First-principles data

We ran r²SCAN+D4 on C4H21NO6 [P2_1/m] (under 0.5 GPa pressure) and found that its volume is 7.4 A^3/atom. In experiments on C4H21NO6 (P21/m) at ambient pressure, the volume is 8.44 Å³/atom (190 K, diffraction).

We ran rVV10 on CAsF5N2OTe2 [P2_1/c] and found that its volume is 16.1 A^3/atom.

We ran r²SCAN+D3(BJ) on InAlPAs [P3m1] (-1.5% uniaxial strain along [1-100]) and found that its volume is 23.7 A^3/atom.

When Ag3BiO4 [I-42m] is calculated with MS1, the volume is 17.6 A^3/atom.

When Mg5ZnSTe5 [P3m1] is calculated with r²SCAN+rVV10, the volume is 30.5 A^3/atom.

We ran DFT-LDA on Zr3Pt4Sb4 [I-42m] and found that its volume is 22.5 A^3/atom.

When wurtzite-kesterite Cu2ZnSiS4 is calculated with hybrid DFT (HSE06), the volume is 18.3 A^3/atom. Experimentally, Cu2ZnSiS4 (Pmn21) has a volume of 18.26 Å³/atom (296 K, diffraction).

When otavite (CdCO3) [R-3c] is calculated with vdW-DF2, the volume is 12.5 A^3/atom. As measured, it has a volume of 11.39 Å³/atom (diffraction).

When Ti5Co2 [C2/c] (at 15 GPa) is calculated with DFT (r2SCAN), the volume is 13.8 A^3/atom.

When hexagonal WO3 [P6/mmm] (-1% biaxial strain parallel to (11-20)) is calculated with DFT-LDA, the volume is 14.5 A^3/atom. In experiments on unstrained WO3 (P6/mmm), the volume is 14.99 Å³/atom (diffraction).

We ran DFT (PBEsol) on Ag2Cu2Al [Imm2] and found that its volume is 14.2 A^3/atom.

When Ru3Co3Ni [I4mm] is calculated with DFT (PBEsol), the volume is 11.7 A^3/atom.

We ran DFT (PBEsol) on SrLa2Ag3Au3 [P-62m] and found that its volume is 23.8 A^3/atom.

We ran rev-vdW-DF2 on CSe2 [Pa-3] and found that its volume is 17.0 A^3/atom.

When MoCo5 [Cmmm] is calculated with SevenNet-0 (machine-learned potential), the volume is 11.4 A^3/atom.

When CuNb13O33 [C2/m] (+4.5% biaxial strain in the (100) plane) is calculated with DFT (PBEsol), the volume is 14.9 A^3/atom. When unstrained CuNb13O33 (C2/m) is measured, the volume is 14.04 Å³/atom (294 K, diffraction).

When KScRu2O6 [P4/mmm] (at 12 GPa) is calculated with vdW-DF-cx, the volume is 10.9 A^3/atom.

When IrGe [Pnma] is calculated with HSE12, the volume is 15.3 A^3/atom. In the lab, it shows a volume of 15.37 Å³/atom (diffraction).

When ZnGa2GeO6 [P4/mmm] is calculated with DFT (r2SCAN), the volume is 10.7 A^3/atom.

When TiCu2Al [P4/mmm] is calculated with PET-OMat-S (machine-learned potential), the volume is 13.8 A^3/atom. As measured, TiCu2Al (Fm-3m) has a volume of 13.66 Å³/atom (diffraction).

When Ni3InSnS2 [R-3m] (+0.75% biaxial strain parallel to (0001)) is calculated with DFT (PBEsol), the volume is 15.7 A^3/atom.

We ran DFT (PBEsol) on Ti6Y2N [P-3m1] and found that its volume is 18.2 A^3/atom.

When L12 PtCu3 (uniaxial [110] strain of -3%) is calculated with DFT (PBEsol), the volume is 12.3 A^3/atom.

When Ba4AgAu2Bi [R3m] (R3m-type order, 50% pairs of dissimilar atoms) is calculated with PET-OMat-S (machine-learned potential), the volume is 35.6 A^3/atom.

When Ba3Hf2S7 [I4/mmm] is calculated with PET-OMat-S (machine-learned potential), the volume is 26.8 A^3/atom.

When FeCoNi6B4 [Amm2] (under 12 GPa pressure) is calculated with DFT (r2SCAN), the volume is 8.3 A^3/atom.

We ran DFT (PBEsol) on Ni6Cu5Al [Immm] and found that its volume is 10.9 A^3/atom.

We ran rVV10 on C6H14Se5 [C2] (under 3 GPa pressure) and found that its volume is 10.8 A^3/atom.

When PtAg2CuIn2 [P3m1] is calculated with SOGGA, the volume is 16.7 A^3/atom.

When Al2GeO [I-42d] is calculated with SevenNet-l3i5 (machine-learned potential), the volume is 14.0 A^3/atom.

When cubic ZrO2 [Fm-3m] is calculated with DFT (r2SCAN), the volume is 11.0 A^3/atom. Experiment gives it a volume of 11.34 Å³/atom (diffraction).

When Sn3STe2 [Cm] is calculated with hybrid DFT (HSE06), the volume is 30.1 A^3/atom.